{"formula": "Y2Rh5P2", "sg": "P4/mmm", "xc": "PET-OMat-S (machine-learned potential)", "GH [GPa]": 80.39, "VRH Young's modulus [GPa]": 202.7, "C11 [GPa]": 244.7, "C12 [GPa]": 84.28, "C13 [GPa]": 97.31, "C33 [GPa]": 224.6}
{"formula": "In3GaP3As", "sg": "Cm", "xc": "r²SCAN", "median photon energy hν for optical transitions [eV]": 4.291}
{"formula": "beta-Zn2V2O7", "xc": "r²SCAN", "enthalpy of formation [eV atom⁻¹]": -2.25}
{"formula": "Fe3Ni", "sg": "Immm", "xc": "RPA@PBEsol", "remark": "doubtful: it includes the strain energy of another functional's geometry", "enthalpy of formation [eV atom⁻¹]": 0.01}
{"formula": "GeS2", "sg": "P21/c", "experimental value": "GeS2 (amorphous, glass): optical gap 3.2 eV (approximate)", "xc": "r²SCANh", "computed energy gap [eV]": 3.57}
{"formula": "Y2NBi", "sg": "P4/nmm", "case": "+2.25% shear strain between [100] and [001]", "xc": "HSE", "computed energy gap [eV]": 0.00}
{"formula": "Cr4Fe", "sg": "I4/m", "xc": "MACE-MPA-0 (machine-learned potential)", "GH [GPa]": 110.2, "VRH Young's modulus [GPa]": 276.7, "C11 [GPa]": 346.0, "C12 [GPa]": 117.3, "C13 [GPa]": 111.2, "C33 [GPa]": 323.4}
{"formula": "GaAl2P3", "sg": "Cc", "case": "-2% uniaxial strain along [100]", "xc": "HSE", "distance from Al to its farthest first-shell neighbor [angstrom]": 2.366, "average lateral strain [%]": 0.483}
{"formula": "Ti2ReIr2CoAl2", "sg": "P-4m2", "xc": "AM05", "DOS within ~0.2 eV of EF [states/eV per atom]": 0.308, "maximum local spin moment [μB]": 0.001}
{"formula": "Mo2GaC MAX phase", "sg": "P6_3/mmc", "xc": "PBEsol+DMFT", "max. long-lived d moment (PM state) [μB]": 0.115, "maximum short-time (τ = 0) d-shell moment [μB]": 1.747, "effective mass enhancement": 1.096}
{"formula": "Mg3YLu2Co2Au", "sg": "Amm2", "xc": "vdW-DF-C09", "DOS within ~0.2 eV of EF [states/eV per atom]": 0.786}
{"formula": "Y3ScIn4O12", "sg": "Pm", "xc": "r²SCANh", "computed lowest direct bandgap [eV]": 4.256}
{"formula": "L12 FePt3", "sg": "Pm-3m", "case": "+1.6% biaxial strain in the (001) plane", "experimental value": "unstrained FePt3 (Pm-3m): volume 14.42 Å³/atom (diffraction)", "xc": "GGA-PBEsol", "remark": "not the ground state", "mean atomic volume [Å3/atom]": 14.5}
{"formula": "K3WO4F", "sg": "P-43m", "xc": "PET-OMat-S (machine-learned potential)", "GH [GPa]": 9.54, "VRH Young's modulus [GPa]": 25.54, "C11 [GPa]": 34.46, "C12 [GPa]": 22.33, "C44 [GPa]": 12.93, "polycrystalline Poisson's ratio ν (Hill average)": 0.339}
{"formula": "Mg2RuAl", "sg": "P6_3/mmc", "xc": "PET-OMAD-S (machine-learned potential)", "enthalpy of formation [eV atom⁻¹]": -0.19}
{"formula": "LaRuGe", "sg": "P4/nmm", "xc": "optB88-vdW", "remark": "doubtful: it includes the strain energy of another functional's geometry", "enthalpy of formation [eV atom⁻¹]": -0.64}
{"formula": "Cr6CSe2", "sg": "C2/m", "xc": "PET-OMat-S (machine-learned potential)", "remark": "without LO-TO splitting", "highest-frequency Γ mode without LO–TO splitting [cm⁻¹]": 698}
{"formula": "C3H5N9", "sg": "P-1", "case": "at 1.5 GPa", "xc": "r²SCAN+D3(BJ)", "remark": "doubtful", "harmonic mean of the directional hole effective masses [mₑ]": 4.765}
{"formula": "YFe", "sg": "P6_3/mmc", "xc": "r²SCAN", "mean atomic volume [Å3/atom]": 20.1}
{"formula": "ZnNi3S4", "sg": "P-43m", "xc": "GGA-PBEsol", "bulk modulus [GPa]": 52}
{"formula": "Cu2SiSe3", "sg": "Cc", "case": "+2.25% biaxial strain in the (010) plane, other dimensions held", "xc": "B3LYP", "computed lowest direct bandgap [eV]": 1.533}
{"formula": "Nb3Co2NiSi3", "sg": "P3m1", "case": "+2% uniaxial strain along [0001]", "xc": "SCAN", "reflectance (589 nm) [%]": 49.11, "optical constant n at 589 nm": 4.815, "extinction coefficient k at 589 nm": 2.008, "optical constant n at 193 nm": 1.515, "extinction coefficient k at 193 nm": 2.613}
{"formula": "NiMg3", "sg": "Pm-3m", "xc": "PET-OMat-S (machine-learned potential)", "longitudinal wave velocity of the polycrystalline aggregate [km s⁻¹]": 5.585, "S-wave velocity of the polycrystalline material [km s⁻¹]": 2.926, "Debye temperature ΘD from the average sound velocity [K]": 374.7}
{"formula": "PtWTe4", "sg": "R-3m", "xc": "OFR2", "computed energy gap [eV]": 0.00}